How well do first-principles methods describe NH4PbI3 (Pnma)?

### Volume
| source | value | notes |
|---|---|---|
| r2SCAN+rVV10 | 23.33 Å³/atom | calculated |
| expt. | 23.46 Å³/atom | 293 K, diffraction |